Simulation summary

Na2PdSe2 in Cmc21 | r2SCAN+rVV10 | energy of formation -0.9 eV per atom
Cl3 Cs1 Hg2 in P4/mmm | r2SCAN+rVV10 | energy of formation -1.1 eV per atom
Au1 Ga1 Se2 in Ibam | r2SCAN+rVV10 | energy of formation -0.5 eV per atom
ReMnB in P6222 | r²SCAN | energy of formation -0.3 eV per atom
Al2 H8 Mg1 in P2, NSP calculation | vdW-DF-cx | energy of formation 0.0 eV per atom [lab value: Al2 H8 Mg1 (P-3m1): formation enthalpy = -80.33 kJ/mol (powder, Calvet microcalorimetry)]
Ba2ThF8 in I4/mmm | r²SCAN | energy of formation -4.3 eV per atom
Co2 O6 Sr3 in Imm2 | r2SCAN+U | energy of formation -2.3 eV per atom
K1 Na1 O3 Ti1 in C2/c | r²SCAN | energy of formation -2.7 eV per atom
As1 Cs1 Ir2 Sb1 in I4mm | r²SCAN | energy of formation -0.5 eV per atom
Ag3 K3 P2 in R-3m | GGA-PBE | energy of formation -0.4 eV per atom
ordered Cs0.5Na0.5GaTe2 in I422 | HSEsol | energy of formation -0.7 eV per atom
As1 Cs2 Sb1 Sn1 in Ima2 | r²SCAN | energy of formation -0.5 eV per atom